How well do first-principles methods describe Yb2Ru3Ga10 (P4/mbm)?

### Volume
| source | value | notes |
|---|---|---|
| r²SCAN | 16.47 Å³/atom | calculated |
| measured | 16.40 Å³/atom | 293 K, diffraction |